Calculated properties

Q: What does HSE06 give for alpha-manganese(IV) oxide?
A: The atomic volume is 11.1 Å³/atom.
Experiment gives it a volume of 11.43 Å³/atom (diffraction).

Q: What does r²SCAN give for Ga3Ni2Ca (space group Cmcm)?
A: The atomic volume is 16.1 Å³/atom.